First-principles data

Calculations on ScOsSi3 (Cmmm, orthorhombic) with revTPSS yield a cell volume per atom of 16.6 Å³ per atom.
Calculations on RbCuO2 (Pmmm, orthorhombic) with r2SCAN+U yield a cell volume per atom of 15.7 Å³ per atom. In the lab, RbCuO2 (Cmcm) shows a volume of 19.50 Å³/atom (diffraction).
Calculations on LaAl3C3 (P63/mmc) with r²SCAN yield a cell volume per atom of 13.4 Å³ per atom.
With r2SCAN+rVV10, we obtain for Mg4HgTe5 (P63mc) a cell volume per atom of 33.7 Å³ per atom.
Calculations on ZrCuSiAs-type LaZnAsO (P4/nmm) with HSE yield a cell volume per atom of 19.1 Å³ per atom.
With r²SCAN, we obtain for 2H-tantalum diselenide a cell volume per atom of 23.4 Å³ per atom. As measured, it has a volume of 21.58 Å³/atom (diffraction).
Calculations on Os2IrAl4 (I4/mmm) with r²SCAN yield a cell volume per atom of 13.6 Å³ per atom.
Calculations on CdAl2SiN4 (Pc, monoclinic) with r2SCAN+rVV10 yield a cell volume per atom of 11.1 Å³ per atom.
With r²SCAN, we obtain for yttrium zirconate (Y2Zr2O7) (P-1, triclinic) a cell volume per atom of 13.0 Å³ per atom.
Calculations on CuTiNbO5 (P2_1/c, monoclinic) (spin-paired calculation) with HSE yield a cell volume per atom of 12.3 Å³ per atom.
With r2SCAN+rVV10, we obtain for In4GeTe5 (I4/m, tetragonal) a cell volume per atom of 28.9 Å³ per atom.
Calculations on Li2Ge2(AsO6)(AsO4) (R3, rhombohedral) with r²SCAN yield a cell volume per atom of 11.8 Å³ per atom.
With r²SCAN, we obtain for ScHfMn2Co4 (P4/mmm, tetragonal) a cell volume per atom of 13.5 Å³ per atom.
With GGA-PBEsol, we obtain for LaAg4Cd7 (I4_1/a, tetragonal) a cell volume per atom of 20.6 Å³ per atom.
Calculations on Sc2MoN4 (Fd-3m, cubic) with r²SCAN yield a cell volume per atom of 12.1 Å³ per atom.
Calculations on Pb2PoTe (P4/mmm, tetragonal) with r2SCAN+rVV10 yield a cell volume per atom of 35.2 Å³ per atom.
With r2SCAN+rVV10, we obtain for Sr3SnSe2S2 (P4mm, tetragonal) a cell volume per atom of 28.4 Å³ per atom.
Calculations on BaSr2TiO5 (P4/ncc, tetragonal) with r²SCAN yield a cell volume per atom of 15.9 Å³ per atom.
Calculations on InGaSe5 (Cc, monoclinic) with r²SCAN yield a cell volume per atom of 28.1 Å³ per atom.
With r²SCAN, we obtain for GaGe (P-3m1, trigonal) a cell volume per atom of 23.7 Å³ per atom.
With r²SCAN, we obtain for La5CuGeS4 (R3m, rhombohedral) a cell volume per atom of 24.7 Å³ per atom.
With r²SCAN, we obtain for MgHfAgB3 (P-3m1, trigonal) a cell volume per atom of 12.0 Å³ per atom.
Calculations on BaZrTe3 (Pnma) with r2SCAN+rVV10 yield a cell volume per atom of 34.5 Å³ per atom.
Calculations on BaAu2 (P6/mmm) with r²SCAN yield a cell volume per atom of 28.4 Å³ per atom. In experiments on BaAu2 (P6/mmm), the volume is 27.44 Å³/atom (diffraction).
Calculations on ordered HgW1.5Mo0.5Se3S (P-3m1, trigonal) with r2SCAN+rVV10 yield a cell volume per atom of 21.2 Å³ per atom.
With r²SCAN, we obtain for BiCuVO5 (P2_12_12_1, orthorhombic) a cell volume per atom of 13.5 Å³ per atom.
Calculations on Mg2Zn2GaAsSe4 (R3m, rhombohedral) with r²SCAN yield a cell volume per atom of 24.1 Å³ per atom.
Calculations on ordered W1.5Mo0.5ReC3 (P-6, hexagonal) with r²SCAN yield a cell volume per atom of 10.2 Å³ per atom.
Calculations on ZnAs2Cl2 (R-3m) with r2SCAN+D4 yield a cell volume per atom of 23.8 Å³ per atom.
Calculations on boron sulfide (B2S3) (Imm2, orthorhombic) with r²SCAN yield a cell volume per atom of 14.3 Å³ per atom. Measurements on B2S3 (P21/c) find a volume of 20.04 Å³/atom (diffraction).
With r²SCAN, we obtain for Sm2GeO5 (Pnma) a cell volume per atom of 13.9 Å³ per atom.
Calculations on Zr2PTe2 (R-3m) with r2SCAN+D4 yield a cell volume per atom of 25.4 Å³ per atom.